rhombohedral ordered Zn0.5Cd0.5Se (space group R3m) by Stillinger-Weber (force field) → volume per atom 25.1 Å³ per atom
trigonal WNb2S2Se4 (space group P3m1) by rev-vdW-DF2 → volume per atom 21.1 Å³ per atom
GeSiC3 (space group Imm2), at 7.5 GPa by PBEsol → volume per atom 9.6 Å³ per atom
pyrite-type plumbic oxide by PET-OMat-S (machine-learned potential) → volume per atom 13.5 Å³ per atom; vs measured: PbO2 (P42/mnm): volume 13.87 Å³/atom (diffraction)